{"compound": "CsBiZr2O6", "space_group": "P4/mmm", "method": "optB88-vdW", "mean electron effective mass [m_e]": 0.39}
{"compound": "CN₃Zr₆", "space_group": "R3", "method": "DFT-PBE", "bulk modulus [GPa]": 191}
{"compound": "Ga₂In₃P₅", "space_group": "R3m", "system": "uniaxial [112̄0] strain of +1.5%", "method": "PET-OMat-S (machine-learned potential)", "volume [Å³/atom]": 24.4}
{"compound": "Na₄Ni₂O₅", "space_group": "Fddd", "method": "PBE+U", "largest spin moment on one atom [μB]": 1.130}
{"compound": "Mg3Cd4O7", "space_group": "R3m", "method": "MACE-MPA-0 (machine-learned potential)", "lowest optical phonon at the zone centre (negative if imaginary) [cm⁻¹]": 25.01}
{"compound": "CoWO3F", "space_group": "P21/c", "method": "PBE+U", "net magnetic moment [μB/atom]": 0.00}
{"compound": "zinc-blende ClCu", "system": "initial space group R3m", "method": "DFT-r2SCAN", "remark": "doubtful: it includes the strain energy of another functional's geometry", "energy relative to the wurtzite structure [meV/atom]": -0.86}
{"compound": "h-BN", "space_group": "P6₃/mmc", "method": "rev-vdW-DF2", "volume [Å³/atom]": 8.9, "expt.": "volume 9.04 Å³/atom (diffraction)"}